Computed values

| crystal | symmetry | system | functional | remark | result | lab value |
|---|---|---|---|---|---|---|
| Ga5N2As2Sb | R3m | (11-20) surface, 5.6 Å film | HSE06 hybrid DFT | doubtful: it includes the strain energy of another functional's geometry | surface energy per unit area 0.27 J m-2 | - |
| In2S2Se | #166 | 2D sheet, 1 layer | r2SCAN+D3(BJ) | - | electron effective mass 0.25 m_e | - |
| Ta4GaC3 | #194 | silicon dopant on a gallium site, 16.7% Si | r2SCAN meta-GGA | - | a-axis length 3.140 Å; length of lattice vector c 23.69 Å; doped-site bond distance d_avg, averaged over the 12 nearest neighbours 2.953 Å; relative variation of the volume per atom -0.308 % | - |
| Sn3Ge3Se2Te4 | P1 | neutral Se interstitial, 24-atom cell, from the pure elements | r2SCAN meta-GGA | doubtful: it includes the strain energy of another functional's geometry | formation energy E_f 1.85 eV | - |
| (1 0 0) SrRh2SiAs surface | #107 | 8.2 Å film | r2SCAN meta-GGA | - | near-Fermi-level density of states (DOS, window half-width ≈ 0.2 eV) 0.533 states/eV per atom | - |
| Pb3SnS4 | #11 | lithium dopant on a lead site (site 2 of 3), 1 in 12 | DFT (PBEsol) | doubtful | energy of substitution -0.77 eV | - |
| Al5GaP5As | #1 | - | DFT (PBEsol) | - | calculated Vickers hardness (empirical relation) 6.885 GPa; longitudinal wave speed cL in a polycrystal 7.074 km s⁻¹; speed of sound (shear waves, polycrystal) 3.970 km s⁻¹; ΘD (elastic) 478.4 K | - |
| Cd4ZnHgS6 | #8 | - | DFT-LDA | - | mean atomic volume 22.9 A^3/atom | - |
| (0 0 1) CaAgGe2 surface | #62 | 11.1 Å film | r2SCAN+SOC | - | near-Fermi-level density of states (DOS, window half-width ≈ 0.2 eV) 0.264 states/eV per atom | - |
| Ni3Pt | P63/mmc | - | DFT (PBEsol) | - | bulk modulus B0 241 GPa | - |
| (1 0 1) Zr2TiGe2 surface | #127 | 11.6 Å film | DFT-LDA | - | work function φ 3.96 eV | - |
| (11-20) IrCo2Ag surface | #166 | 4.0 Å film | DFT (PBEsol) | - | surface energy per unit area 2.27 J m-2 | - |
| Au9Ag2Sn | #123 | neutral silver vacancy, 24-atom cell | r2SCAN meta-GGA | - | mean radial shift ⟨Δr⟩ of the defect's first neighbours (negative if inward) -0.048 Å; largest displacement of a host atom 0.076 Å | - |
| (0 1 0) CaBi2O4 surface | #43 | 8.9 Å film | r2SCAN meta-GGA | - | computed E_gap 2.64 eV | - |
| MgIrCuAl | F-43m | Pd substituting for Ir, 1 in 8 | r2SCAN-L | doubtful | near-Fermi-level density of states (DOS, window half-width ≈ 0.4 eV) 0.372 states/eV per atom | - |
| SrSi2-type barium silicide | - | nickel dopant on a silicon site, 1 in 16 | DFT (PBEsol) | - | computed HOMO-LUMO energy gap ΔEHL 0.000 eV | - |
| Ba2OsH6 | Fm-3m | - | OFR2 | - | mean atomic volume 14.0 A^3/atom | - |
| Ag2CdSnSSe3 | #8 | tellurium dopant on a selenium site (site 2 of 2), 1 in 12 | HSE06 hybrid DFT | - | computed HOMO-LUMO energy gap ΔEHL 0.745 eV | - |
| Li2H6PtO6 | P-3 | - | HSE06+D3 | - | mean atomic volume 7.3 A^3/atom | - |
| AsO2 | Pnma | sheet, 2 layers | HSE06+D3 | - | average nearest-neighbor distance 1.705 Å; thickness between the outermost atoms 10.02 Å; mean interlayer spacing ⟨d⟩ 4.419 Å | - |
| CsK2Sb | Fm-3m | - | HSE06 hybrid DFT | - | computed width of the largest electronic gap close to EF 1.571 eV; computed HOMO-LUMO energy gap ΔEHL 1.571 eV | band gap 1.0 eV (cubic, p-type photocathode) |
| (11-20) SrRuNiO6 surface | #149 | 5.0 Å film | DFT (PBEsol) | - | maximum spin magnetic moment on a single atom 1.825 Bohr magnetons | - |
| KCO2H | Cmcm | - | BLYP | doubtful: it includes the strain energy of another functional's geometry | formation energy per atom -1.39 eV atom⁻¹ | formation enthalpy -679.7 kJ/mol (298.15 K, critically evaluated thermochemical data) |
| Sc8AsPS4 | #38 | - | DFT (PBEsol) | - | near-Fermi-level density of states (DOS, window half-width ≈ 0.4 eV) 0.584 states/eV per atom | - |
| ordered Al0.5Ga0.5GeS3 | #149 | - | PBEsol+D3(BJ) | doubtful: it includes the strain energy of another functional's geometry | formation energy per atom -0.68 eV atom⁻¹ | - |
| Nb3S4 | #176 | - | AM05 | - | near-Fermi-level density of states (DOS, window half-width ≈ 0.4 eV) 0.449 states/eV per atom | - |
| TaPt2S3Se3 | #156 | neutral oxygen interstitial, 36-atom cell | r2SCAN+D3(BJ) | - | largest displacement of a host atom 0.709 Å | - |
| (0 1 0) BaO6Cl2 surface | #43 | 10.0 Å film | HSE06 hybrid DFT | - | computed Eg^dir 7.106 eV | - |
| TiNi3Al6 | #38 | - | r2SCAN meta-GGA | - | mean atomic volume 13.5 A^3/atom | - |
| HfSnTe4 | #36 | neutral xenon interstitial, 36-atom cell | rVV10 | - | computed width of the largest electronic gap close to EF 0.275 eV; computed HOMO-LUMO energy gap ΔEHL 0.275 eV | - |
| AgAuO3 | #9 | - | DFT (PBEsol) | - | direction-averaged hole mass mh (harmonic mean) 2.620 m_e; formation energy referenced to the Fdd2 phases of Ag2O3 and Au2O3 -16.36 meV per atom | - |
| RuRh4Al5 | P4/mmm | (101) surface, 8.7 Å film | optPBE-vdW | - | near-Fermi-level density of states (DOS, window half-width ≈ 0.2 eV) 0.500 states/eV per atom | - |